{"compound": "CaCo2S4", "space_group": "Fd-3m", "method": "DFT-PBEsol", "ΔEf [eV atom⁻¹]": -0.77}
{"compound": "W2MoO9", "space_group": "Cmmm", "system": "+1% biaxial strain in the (001) plane", "method": "DFT-PBE", "remark": "doubtful: the gap is so narrow that the bands may be inverted", "hole effective mass (harmonic mean over directions) [m_e]": 1.925}
{"compound": "LaAlO3", "space_group": "Imma", "method": "PBEsol+D3", "calculated electronic band gap [eV]": 3.71, "experimental value": "LaAlO3 (perovskite): band gap 5.6 eV (d-state bandgap)"}
{"compound": "rhombohedral LaScAl2O6", "space_group": "R32, no. 155", "method": "WC", "ΔEf [eV atom⁻¹]": -3.28}
{"compound": "monoclinic Sr2Mn3O5", "space_group": "C2/m, no. 12", "method": "PBE+U", "a-axis lattice constant [Å]": 5.491, "lattice parameter b [Å]": 19.20, "unit-cell edge length c [Å]": 3.398, "β angle of the conventional unit cell [degrees]": 127.6}
{"compound": "Sb2Se2Te", "space_group": "R3m", "system": "-1% biaxial strain in the (0001) plane", "method": "PBE+D3(BJ)", "a-axis lattice constant [Å]": 4.066, "unit-cell edge length c [Å]": 28.91, "theoretical density [g/cm3]": 6.367, "average nearest-neighbor distance [Å]": 2.900, "smallest first-neighbour distance of tellurium [Å]": 2.957, "maximum first-shell bond length around tellurium [Å]": 2.957, "experimental value": "unstrained Sb2Se2Te (R3m): a = 4.112, c = 29.495 Å (diffraction)"}
{"compound": "BiTaSe4", "space_group": "C2/c", "method": "PET-MAD-S 1.6 (machine-learned potential)", "remark": "doubtful: it relaxed to a cell whose proportions differ from the given one's by over 8%", "average volume per atom [Å3/atom]": 29.3}
{"compound": "pyrite-type HAlO2", "system": "uniaxially strained by +0.8% along [001]", "method": "SevenNet-l3i5 (machine-learned potential)", "average volume per atom [Å3/atom]": 6.9, "experimental value": "unstrained HAlO2 (Pnma): volume 7.37 Å³/atom (diffraction)"}
{"compound": "hexagonal VNbSe4", "space_group": "P-6m2, no. 187", "system": "+0.8% equibiaxial strain in (0001)", "method": "DFT (LDA)", "net magnetic moment μ [μB per atom]": 0.14}
{"compound": "trigonal Ta2NbGe3", "space_group": "P-3m1, no. 164", "method": "WC", "average volume per atom [Å3/atom]": 17.8}
{"compound": "cubic GeSn5N8", "space_group": "F-43m, no. 216", "method": "DFT-PBE", "remark": "doubtful: it includes the strain energy of another functional's geometry", "ΔEf [eV atom⁻¹]": 0.37}
{"compound": "cubic PbTiO3", "space_group": "Pm-3m, no. 221", "method": "LAK", "calculated minimum vertical band gap [eV]": 2.185}
{"compound": "orthorhombic B4N3P", "space_group": "Pmm2, no. 25", "system": "uniaxially strained by +1.2% along [010]", "method": "DFT-PBEsol", "average volume per atom [Å3/atom]": 7.2}
{"compound": "PtS2", "system": "2D form", "method": "DFT-HSE06", "CBM depth below vacuum [eV]": 4.41}
{"compound": "monoclinic AgAuSn6Bi2", "space_group": "P2, no. 3", "method": "PET-OMat-S (machine-learned potential)", "frequency of the lowest Γ-point optical mode (negative values denote imaginary frequencies) [cm^-1]": 23.00}
{"compound": "monoclinic InCu7O4", "space_group": "P2/m, no. 10", "system": "uniaxially strained by +1% along [001]", "method": "MACE-MPA-0 (machine-learned potential)", "average volume per atom [Å3/atom]": 14.3}
{"compound": "tetragonal Al2Rh", "space_group": "P4/mmm, no. 123", "system": "+4.5% shear, axes [100] and [001]", "method": "PET-OMat-S (machine-learned potential)", "E_strained − E_unstrained [meV per atom]": 6.029, "τ_shear [GPa]": 2.527}
{"compound": "orthorhombic HfZr3O8", "space_group": "Pmm2, no. 25", "method": "DFT-r2SCAN", "calculated minimum vertical band gap [eV]": 4.759}
{"compound": "rhombohedral SrTi2B2O7", "space_group": "R32, no. 155", "system": "uniaxially strained by -1.5% along [11-20]", "method": "DFT-PBEsol", "mean transverse normal strain [%]": 0.590}
{"compound": "FePt2Ni", "space_group": "P4/mmm", "method": "DFT-PBEsol", "ΔEf [eV atom⁻¹]": -0.19}
{"compound": "tetragonal Sc3AlN4", "space_group": "P4/mmm, no. 123", "method": "DFT-PBEsol", "frequency of the lowest Γ-point optical mode (negative values denote imaginary frequencies) [cm^-1]": 98.88}
{"compound": "tetragonal HfRuPdSi2", "space_group": "I-4m2, no. 119", "system": "using the HfRuNiSi2 cell parameters", "method": "rSCAN", "density of states within about 0.2 eV of the Fermi energy [states/eV per atom]": 0.334}
{"compound": "Na4NBr", "space_group": "P-6m2", "method": "PBE0", "calculated electronic band gap [eV]": 0.53}
{"compound": "tetragonal Pt5HgP", "space_group": "P4/mmm, no. 123", "system": "+3.6% equibiaxial strain in (001)", "method": "optB88-vdW", "density of states within about 0.2 eV of the Fermi energy [states/eV per atom]": 0.629}
{"compound": "BN", "space_group": "Fmm2", "method": "DFT (LDA)", "relative energy vs. the P63/mmc polymorph [meV per atom]": 0.72}
{"compound": "monoclinic PdNiSi2", "space_group": "P21/m, no. 11", "system": "under biaxial strain of +1.5% in the (001) plane, other dimensions fixed", "method": "WC", "density of states within about 0.4 eV of the Fermi energy [states/eV per atom]": 0.297}
{"compound": "monoclinic Ni2Cu3", "space_group": "C2/m, no. 12", "system": "-1.5% equibiaxial strain in (001)", "method": "EAM (force field)", "average volume per atom [Å3/atom]": 11.5}
{"compound": "cubic V3PbC", "space_group": "Pm-3m, no. 221", "method": "DFT-PBE", "a-axis lattice constant [Å]": 4.106}
{"compound": "trigonal ZrTi2N3", "space_group": "P-3m1, no. 164", "system": "uniaxially strained by -0.75% along [0001]", "method": "DFT-PBE", "mean transverse normal strain [%]": 0.228}
{"compound": "orthorhombic GeO2", "space_group": "Pccn, no. 56", "system": "+3% equibiaxial strain in (001)", "method": "DFT-PBEsol", "average volume per atom [Å3/atom]": 16.7, "experimental value": "unstrained GeO2 (P42/mnm): volume 9.20 Å³/atom (diffraction)"}
{"compound": "tetragonal Pb2TiHfO6", "space_group": "P4/mmm, no. 123", "system": "at 8 GPa", "method": "DFT-PBEsol", "hole effective mass (harmonic mean over directions) [m_e]": 0.402}
{"compound": "tetragonal LaYAl2O6", "space_group": "P4/mmm, no. 123", "method": "DFT (LDA)", "me* [m_e]": 0.49}